DFT results

r²SCAN predicts that L12 Ni3Fe (Pm-3m) (remark: doubtful) has an average v_F of 3.791 10⁵ m/s.

r²SCAN predicts that Y_Zr in ZrSi2 (C2/c, No. 15) (substitution level 1/10) has a mean density of states in a window of roughly ±0.4 eV centred on E_F of 0.196 states/eV per atom.

LDA predicts that Sn_Al (site 1 of 2) in InAlP2 (P3m1, No. 156) (substitution level 1/8) has a computed widest DOS gap near the Fermi level E_F of 0.229 eV and a computed energy of the lowest unoccupied state relative to the highest occupied state of 0.000 eV. When Al0.5In0.5P (alloy, F-43m) is measured, the smallest direct gap is 2.69 eV (film, 5 K).

MEAM (force field) gives the (001) surface of B11 ZrAg (P4/nmm) (19.6 Å film) an E_surf of 2.54 J m-2.

GGA-PBE predicts that Ga2ScAlO6 (Cm, No. 8) has a mixing energy relative to GaAlO3 and GaScO3 in the C2/m structure of 30.11 meV atom⁻¹.

r²SCAN gives P_Ge in Si2CGe (Pmc2_1, No. 26) (25% P doping) a unit-cell edge length a of 3.451 Å, a unit-cell parameter b of 6.094 Å, a unit-cell parameter c of 5.630 Å, a ⟨d_NN⟩ (dopant site, 4-fold coordination) of 2.319 Å and a relative change in volume per atom of -1.342 %.

GGA-PBE predicts that a sheet of Zr8N8Cl6IBr (remark: doubtful: it includes the strain energy of another functional's geometry) has an alloy formation energy referenced to the corresponding Zr4N4Cl3Br and Zr4N4Cl3I sheets of 0.076 meV atom⁻¹.

GGA-PBE gives P_N (site 2 of 2) in Hf5C2N3 (C2/m, No. 12) (substitution level 1/9) a mean density of states in a window of roughly ±0.4 eV centred on E_F of 0.251 states/eV per atom.

revPBE gives A-type La2O3(0001) surface (12.4 Å slab) an E_vac − E_VBM of 5.28 eV.

GGA-PBE gives VW2Si6(010) surface (C2/m, No. 12) (6.7 Å slab) a mean density of states in a window of roughly ±0.2 eV centred on E_F of 0.869 states/eV per atom.

GGA-PBE predicts that the (10-10) surface of NaNbS2 (P63/mmc) (5.9 Å film) has an E_surf of 1.13 J m-2.

MACE-MPA-0+D3(BJ) (machine-learned potential) gives In3Ga2P2As3 (R3m, No. 160) a stiffness matrix element C44 of 21.64 GPa.